Calculated properties

According to MACE-MPA-0 (machine-learned potential), Nb2AuC in R-3m (+0.5% biaxial strain in the (10-10) plane) has an average volume per atom of 15.3 Å3/atom.
At the PET-MAD-S 1.6 (machine-learned potential) level, SnTaSi2CGe3 in Cm shows an average volume per atom of 20.9 Å3/atom.
According to r2SCAN meta-GGA, cadmium tin phosphide chalcopyrite has an average volume per atom of 25.5 Å3/atom.
According to DFT (PBEsol), WSnCu6SeS7 in R3m has an average volume per atom of 19.7 Å3/atom.
According to rev-vdW-DF2, In3AuPd2 in P-3m1 has an average volume per atom of 18.8 Å3/atom.
According to PET-OMat-S (machine-learned potential), YRbTe2 in R-3m has an average volume per atom of 38.0 Å3/atom.
According to DFT-LDA, RuMnCo2Sc2Ge4 in C222 (remark: not the ground state; doubtful) has an average volume per atom of 14.9 Å3/atom.
At the PET-OMat-S (machine-learned potential) level, GaAsTe2 in R-3m shows an average volume per atom of 26.4 Å3/atom.
At the r²SCAN-L level, Ga5As2Sb3 in R3m shows an average volume per atom of 26.7 Å3/atom.
According to r²SCAN+rVV10, AgPtMg2 in Fm-3m has an average volume per atom of 16.4 Å3/atom.
According to DFT (PBEsol), Pb2CaBr5Cl in Cm has an average volume per atom of 32.3 Å3/atom.
According to DFT (PBEsol), calcium peroxide (CaO2) in Pna21 (-2% (001) biaxial strain) has an average volume per atom of 11.9 Å3/atom.
According to PET-OMAD-S (machine-learned potential), Sn2CaS3 in I4/mmm has an average volume per atom of 23.4 Å3/atom.
According to DFT-LDA, Ga2Ru in Fddd has an average volume per atom of 13.6 Å3/atom.
At the r2SCAN meta-GGA level, Bi3AgSe6 in P-1 shows an average volume per atom of 28.1 Å3/atom.
At the DFT (PBEsol) level, BaSnWO6 in P312 shows an average volume per atom of 15.6 Å3/atom.
At the PBEsol+D3(BJ) level, LiCdInSe3 in P1 shows an average volume per atom of 25.5 Å3/atom.
At the r²SCAN+rVV10 level, Ta2Ni3Rh in R-3m shows an average volume per atom of 13.2 Å3/atom.
At the AM05 level, ZnTi4 in I4/mmm (+1.2% (100) biaxial strain) shows an average volume per atom of 16.1 Å3/atom.
According to GFN1-xTB (tight binding), anatase titania in I41/amd (uniaxial [100] strain of +1.5%) has an average volume per atom of 10.2 Å3/atom. Experiment gives unstrained TiO2 (I41/amd) a volume of 11.17 Å³/atom (diffraction).
According to r2SCAN meta-GGA, GeSi6C in R3m (at 15 GPa) has an average volume per atom of 16.1 Å3/atom.
At the BLYP level, ordered Hf0.5Ti0.5SiO4 in I-4m2 shows an average volume per atom of 10.8 Å3/atom.
According to HISS, ordered PbSnS0.5Se1.5 in Pmm2 has an average volume per atom of 27.8 Å3/atom.
According to DFT-LDA, PbSnTl2S3 in Cm has an average volume per atom of 25.5 Å3/atom.
According to r2SCAN meta-GGA, In4NSbPAs in Cm (+1.5% uniaxial strain along [010]) has an average volume per atom of 25.5 Å3/atom.
At the r2SCAN meta-GGA level, PtAg2CuAl4 in P3m1 shows an average volume per atom of 15.9 Å3/atom.
At the DFT-LDA level, Rb4Br2IClF4 in Amm2 shows an average volume per atom of 24.6 Å3/atom.
At the GFN1-xTB (tight binding) level, InB3N4 in P-43m shows an average volume per atom of 8.2 Å3/atom.
According to r2SCAN meta-GGA, TiSc2SrO6 in P-3m1 has an average volume per atom of 13.0 Å3/atom.
According to LAK, Sn2O in P-3m1 (remark: doubtful: it relaxed to a cell whose proportions differ from the given one's by over 8%) has an average volume per atom of 22.2 Å3/atom.
At the r2SCAN meta-GGA level, ordered Sn0.25Si0.75 in Pmmn shows an average volume per atom of 23.4 Å3/atom.
According to DFT (PBEsol), GaAl4P2As3 in I-4m2 (+0.75% uniaxial strain along [110]) has an average volume per atom of 21.8 Å3/atom.